Task: estimate the DFT (PBEsol) result for hexagonal Zn3S2Te (space group P6_3mc).
Answer: softest optical mode frequency at q = 0 (negative if unstable) 29.06 cm-1, orientation-averaged phonon thermal conductivity at room temperature 8.745 W m-1 K-1, lattice thermal conductivity perpendicular to the c axis at room temperature 9.899 W m-1 K-1, phonon thermal conductivity along the c-axis at room temperature 6.436 W m-1 K-1 and average lattice thermal conductivity of the isotopically pure crystal at room temperature 9.113 W m-1 K-1

Task: estimate the DFT (PBEsol) result for tetragonal MgSiSb2 (space group I-42d).
Answer: Voigt–Reuss–Hill shear modulus 19.18 GPa, VRH-averaged elastic modulus E 50.65 GPa, elastic stiffness coefficient c11 69.76 GPa, elastic stiffness coefficient c12 36.83 GPa and elastic stiffness coefficient c13 39.50 GPa

Task: estimate the HSE06 hybrid DFT result for trigonal Ga2BP3 (space group P3m1) (-0.75% (0001) biaxial strain).
Answer: calculated band gap 1.54 eV

Q: What does AK13 give for trigonal RbNaAsH (space group P3m1)?
A: The orientationally averaged effective hole mass (harmonic average) is 1.923 m_e.

Task: estimate the r2SCAN meta-GGA result for orthorhombic Re2FeSn3 (space group Cmmm) (keeping the Mn2FeSn3 lattice) (remark: doubtful).
Answer: softest optical mode frequency at q = 0 (negative if unstable) 29.93 cm-1

Q: What does PET-OMat-S (machine-learned potential) give for orthorhombic PrFe2SiGe (space group Cmcm)?
A: The E_form is -0.53 eV/atom.

Q: What does MACE-MPA-0 (machine-learned potential) give for orthorhombic Zr2Fe (space group Cmcm)?
A: The E_form is -0.08 eV/atom.

Task: estimate the HSE06 hybrid DFT result for cubic ZrNbV4 (space group F-43m) (under uniaxial strain of -1% in the [111] direction).
Answer: calculated band gap 0.00 eV

Q: What does r2SCAN+SOC give for orthorhombic BaAg2AlSn (space group Imm2)?
A: The calculated band gap is 0.00 eV.

Task: estimate the r2SCAN+rVV10 result for monoclinic Cd2MnI5Cl (space group Cm) (under uniaxial strain of -3% in the [100] direction).
Answer: longest center-to-vertex distance in the Cd coordination polyhedron 3.033 Å and average transverse strain 0.931 %

Task: estimate the rVV10 result for orthorhombic La2PtGe3 (space group Pmm2).
Answer: density of electronic states g(E) within roughly 0.4 eV on either side of the Fermi level 0.494 states/eV per atom

Task: estimate the HSE06 hybrid DFT result for monoclinic Sr2CaPt3Si6 (space group C2/m).
Answer: E_form -0.78 eV/atom

Task: estimate the SevenNet-l3i5+D3(BJ) (machine-learned potential) result for monoclinic As2Te3 (remark: without LO-TO splitting).
Answer: highest optical phonon frequency at Γ 184 cm-1
When As2Te3 (C2/m) is measured, the highest zone-centre phonon is 200 cm⁻¹ (alpha, monoclinic, powder, 300 K, Raman spectroscopy).

Task: estimate the r2SCAN+SOC result for orthorhombic Ca2Rh2Hg (space group Immm).
Answer: density of electronic states g(E) within roughly 0.2 eV on either side of the Fermi level 0.586 states/eV per atom

Task: estimate the PBEsol+D3 result for cubic perovskite RbMgCl3.
Answer: V/N 24.3 Å3/atom
Experimentally, RbMgCl3 (P63/mmc) has a volume of 25.54 Å³/atom (diffraction).

Task: estimate the PET-MAD-S 1.6 (machine-learned potential) result for KInSe (space group Cmcm).
Answer: E_form -0.99 eV/atom